First-principles data

[PET-MAD-S 1.6 (machine-learned potential)] Ga₂AlBN₄ (space group Cm, monoclinic): volume per atom = 9.7 Å3/atom
[DFT (PBEsol)] TaNbP₂ (space group P3m1, trigonal): volume per atom = 18.8 Å3/atom
[PBE+D3] Ca₂SnO₄ (space group Pbam, orthorhombic): volume per atom = 13.4 Å3/atom [measured: volume = 13.02 Å³/atom (diffraction)]
[DFT (PBEsol)] Sr₂Cu₂SiGe (space group Pmm2, orthorhombic): volume per atom = 22.4 Å3/atom